1. Ta2CrN3 [Immm]: LDA (remark: doubtful: it includes the strain energy of another functional's geometry) enthalpy of formation -1.35 eV per atom
2. PtCd2 [Fm-3m]: PBE enthalpy of formation -0.20 eV per atom
3. SnGeBi2Te5 [R3m]: r2SCAN directionally averaged hole effective mass (harmonic mean) 0.534 m₀
4. ordered In1.5Al0.5NAs [Cmm2]: PET-MAD-S 1.6 (machine-learned potential) V/N 19.8 Å³ per atom
5. Fe7Co5Ni2 [P2/m], +2% strain along [001], no Poisson relaxation: EAM (force field) energy relative to the unstrained structure 3.197 meV atom⁻¹, σ_uniaxial (tensile > 0) 4.425 GPa
6. ordered Si0.75Sn0.25 [P-4m2], (001) biaxial strain, ε = -1.6%: PBE V/N 23.4 Å³ per atom
7. TiCo2Ni [P4/mmm], (100) in-plane biaxial strain of +1.6%, no out-of-plane cell relaxation: PBEsol average nearest-neighbor distance ⟨dNN⟩ 2.526 Å, minimum first-shell coordination distance d_min of Co 2.526 Å, distance from Co to its farthest first-shell neighbor 2.546 Å
8. Ag [Fm-3m]: PBEsol stiffness matrix element C44 53.18 GPa, polycrystalline Poisson's ratio ν (Hill average) 0.367, longitudinal sound velocity vl (polycrystalline) 3.929 km s⁻¹, polycrystalline transverse sound velocity 1.801 km s⁻¹, θD from the mean sound velocity 236.5 K; vs experiment: C44 43.7 GPa (single crystal, 293 K, isothermal), Poisson's ratio 0.37 (fcc, annealed), longitudinal speed of sound 3650 m/s (298 K), transverse speed of sound 1600 m/s, or 1.6 km/s, Debye temperature 225 K (fcc)
9. KCuH2O2 [Amm2]: SevenNet-l3i5 (machine-learned potential) lowest q = 0 optical phonon frequency ν_opt (minus sign if imaginary) -503.2 cm⁻¹
10. 1T-HfS2 [P-3m1]: PET-OMat-S+D3(BJ) (machine-learned potential) stiffness matrix element C44 14.24 GPa, polycrystalline Poisson's ratio ν (Hill average) 0.219
11. CuIn3 [P63/mmc]: PET-OMat-S (machine-learned potential) V/N 23.6 Å³ per atom
12. La2Ru6SiGe3 [P-6m2], -1.2% biaxial strain in the (0001) plane: PBEsol a-axis lattice constant 5.545 Å, cell parameter along the c axis 7.527 Å, density 9.364 g cm⁻³, average nearest-neighbor distance ⟨dNN⟩ 2.577 Å, minimum first-shell coordination distance d_min of La 3.201 Å, distance from La to its farthest first-shell neighbor 3.764 Å
13. ordered Ge0.75Si0.25 [R3m], (0001) biaxial strain, ε = -2.25%: PBEsol a-axis lattice constant 3.873 Å, cell parameter along the c axis 19.58 Å, density 4.817 g cm⁻³, average nearest-neighbor distance ⟨dNN⟩ 2.388 Å, minimum first-shell coordination distance d_min of Si 2.379 Å, distance from Si to its farthest first-shell neighbor 2.392 Å
14. Al2NP [P3m1]: RPBE V/N 15.6 Å³ per atom
15. Pb2NbRuO6 [P4/mmm], (001) biaxial strain, ε = -0.75%: MACE-MPA-0 (machine-learned potential) V/N 13.4 Å³ per atom
16. Cu [Fm-3m]: PBEsol stiffness matrix element C44 91.68 GPa, polycrystalline Poisson's ratio ν (Hill average) 0.342, longitudinal sound velocity vl (polycrystalline) 5.139 km s⁻¹, polycrystalline transverse sound velocity 2.518 km s⁻¹, θD from the mean sound velocity 373.7 K; vs experiment: C44 75.4 GPa (fcc), Poisson's ratio 0.326, longitudinal speed of sound 5 km/s (298 K), transverse speed of sound 2.27 km/s (298 K), Debye temperature 310 K (fcc, 298 K)
17. AgCl [F-43m]: r2SCAN V/N 26.8 Å³ per atom; vs experiment: AgCl (Fm-3m): volume 21.33 Å³/atom (diffraction)
18. Ca2TiRuO6 [Pmm2]: PBE (remark: doubtful) magnetization M 0.07 μB per atom
19. AgAuO [Cmme]: r2SCAN (remark: without LO-TO splitting) highest-frequency Γ mode without LO–TO splitting 591 cm⁻¹
20. HfMoTi2O8 [C2/m]: MACE-MPA-0 (machine-learned potential) VRH shear modulus G 85.14 GPa, modulus of elasticity (Hill average) 224.9 GPa, polycrystalline Poisson's ratio ν (Hill average) 0.321, longitudinal sound velocity vl (polycrystalline) 7.377 km s⁻¹, polycrystalline transverse sound velocity 3.788 km s⁻¹, θD from the mean sound velocity 557.7 K
21. Li2NbAsO6 [R3]: SevenNet-l3i5 (machine-learned potential) bulk modulus K 80 GPa
22. Pb2TeS [P4/mmm], +5.4% shear strain between [110] and [001]: PBEsol energy relative to the unstrained structure 4.067 meV atom⁻¹, shear stress 0.830 GPa
23. ordered Cd0.5Zn0.5Te [P3m1], (0001) biaxial strain, ε = -3%: HSE06 calculated bandgap 1.62 eV
24. InGaO3 [R-3], -2.4% uniaxial strain along [1-100], other dimensions held: PBE (remark: doubtful) directionally averaged hole effective mass (harmonic mean) 1.473 m₀, σ_uniaxial (tensile > 0) -7.778 GPa